Simulation summary

Calculations on Pt2MnSc in #123 with WC yield an electronic DOS in a window of about ±0.2 eV centered on the Fermi energy of 0.419 states/eV per atom, a Fermi velocity averaged over the Fermi surface of 4.177 10⁵ m/s, a spin polarisation near the Fermi level of -85.35 %, a largest local magnetic moment (spin contribution) of 3.466 Bohr magnetons and a M_orb for the most magnetic atomic species of 0.048 Bohr magnetons.

Calculations on Zn2MnSrBaAs2O2 in #107 with r2SCAN meta-GGA yield an electronic DOS in a window of about ±0.2 eV centered on the Fermi energy of 0.058 states/eV per atom, a spin polarisation near the Fermi level of 38.35 % and a largest local magnetic moment (spin contribution) of 4.345 Bohr magnetons.

As measured, NbCo2Al (Fm-3m) at ambient pressure has an ordered moment of 0.67 μB (for Co). With GGA-PBEsol, we obtain for Heusler NbCo2Al in Fm-3m (at 2 GPa) an electronic DOS in a window of about ±0.2 eV centered on the Fermi energy of 0.391 states/eV per atom, a Fermi velocity averaged over the Fermi surface of 2.943 10⁵ m/s and a largest local magnetic moment (spin contribution) of 0.987 Bohr magnetons.

Calculations on Mo2WTaC4 in #156 (+1% (0001) biaxial strain) with GGA-PBEsol yield an electronic DOS in a window of about ±0.2 eV centered on the Fermi energy of 0.340 states/eV per atom, an elastic strain energy of 5.009 meV atom⁻¹ and a mean in-plane stress σ∥ (positive = tensile) of 7.650 GPa.

With r2SCAN meta-GGA, we obtain for rutile-type tantalum(IV) oxide (-3.6% biaxial strain parallel to (110), zero out-of-plane strain) an electronic DOS in a window of about ±0.2 eV centered on the Fermi energy of 0.310 states/eV per atom, an elastic strain energy of 77.89 meV atom⁻¹ and a mean in-plane stress σ∥ (positive = tensile) of -31.92 GPa.

With GGA-PBEsol, we obtain for YHfPt2 in P4/mmm (remark: doubtful) an electronic DOS in a window of about ±0.2 eV centered on the Fermi energy of 0.773 states/eV per atom.

With rMS-RPBEl, we obtain for Nb5Pd2 in I4/mmm an electronic DOS in a window of about ±0.2 eV centered on the Fermi energy of 0.890 states/eV per atom.

Calculations on V2Sc in #191 (+2% (0001) biaxial strain) with WC yield an electronic DOS in a window of about ±0.2 eV centered on the Fermi energy of 1.057 states/eV per atom and a Fermi velocity averaged over the Fermi surface of 2.643 10⁵ m/s.